DFT results

CrAsO4 (Imma) by r2SCAN+U => volume 12.8 A^3/atom
KRuO3 (Pn-3) by r²SCAN => volume 14.1 A^3/atom
AlCsS2 (Fddd) by PBE => volume 32.6 A^3/atom
CsF (I4/mcm), no spin by r²SCAN => volume 37.0 A^3/atom [measured: CsF (Fm-3m): volume = 27.11 Å³/atom (diffraction)]
SnNiCs2Cl6 (Fm-3m) by r2SCAN+rVV10 => volume 27.6 A^3/atom
CsSbF6 (P-31c) by r²SCAN => volume 24.7 A^3/atom [measured: CsSbF6 (R-3): volume = 18.62 Å³/atom (diffraction)]
GaNiPa (P-62m) by r²SCAN => volume 17.3 A^3/atom
Sn3NiSc5 (P63/mcm) by r²SCAN => volume 21.5 A^3/atom